First-principles data

Bi4O7 (P-1), +2% biaxial strain in the (001) plane by HSE12+SOC → theoretical band-gap energy 2.47 eV; vs experiment: unstrained Bi4O7 (P-1): band gap = 1.82 eV (powder, UV-vis diffuse reflectance)
CoNi$_2$Ga (P4/mmm, #123) by PBEsol+SOC → magnetic moment per atom 0.48 μB per atom
SrPt$_3$Cu$_2$ (P6/mmm, #191) by r²SCAN → volume per atom 17.4 A^3/atom
CaNiRuGe$_2$ (I$\bar{4}$m2, #119) by HSE06 → theoretical band-gap energy 0.00 eV
CsRbLi$_2$Se$_2$ (P4mm, #99), using the CsRbLi$_2$S$_2$ cell parameters by G0W0+BSE → n(589 nm) with excitonic effects 2.117
TaNbWMo (I4/mmm, #139) by HSE12s → theoretical band-gap energy 0.00 eV
In$_3$Al$_2$AsSb$_4$ (R3m, #160), using the In$_3$Ga$_2$AsSb$_4$ cell parameters by vdW-DF3-opt1 → theoretical band-gap energy 0.00 eV
La2YCu3O6 (C2/m) by r²SCAN → low-frequency dielectric constant 11.8
W$_2$SnMoS$_8$ (P3m1, #156) by HISS → theoretical band-gap energy 0.56 eV
TaWMo$_2$N$_4$ (P$\bar{3}$m1, #164), pressure: 6 GPa by vdW-DF2 → electronic density of states near the Fermi level (within about 0.2 eV) 0.336 states/eV per atom
Ir$_4$Cu$_3$ (R3, #146), pressure: 5 GPa by LDA → theoretical band-gap energy 0.00 eV
Ta$_3$TiC$_2$ (Pm, #6) by r²SCAN → E$_f$ -0.74 eV per atom
PtPdTe$_4$ (P$\bar{3}$m1, #164) by r²SCAN → phonon resistivity ρ$_{ph}$ perpendicular to c at T = 300 K 26.78 μΩ·cm, phonon resistivity ρ$_{ph}$ parallel to c at T = 300 K 29.36 μΩ·cm, electron-phonon mass enhancement parameter λ 0.464, mean free path of electrons at 300 K 6.973 nm
Y$_6$P$_3$TeSe$_2$ (C2/m, #12) by PET-MAD-S 1.6 (machine-learned potential) → polycrystalline shear modulus in the Voigt-Reuss-Hill approximation 41.90 GPa, Young's modulus (Voigt–Reuss–Hill average) 103.5 GPa, Poisson's ratio (Voigt–Reuss–Hill average) 0.235, longitudinal sound velocity v$_l$ (polycrystalline) 4.848 km/s, v$_t$ (polycrystal) 2.852 km/s, θ$_D$ from elastic constants 324.0 K
SrAuO$_2$ (P4/mmm, #123) by PET-OMAD-S (machine-learned potential) → lowest q = 0 optical phonon frequency ν$_{opt}$ (minus sign if imaginary) 15.40 cm-1
Hf$_4$ZnGeC$_2$ (P$\bar{6}$m2, #187) by optB86b-vdW → volume per atom 16.0 A^3/atom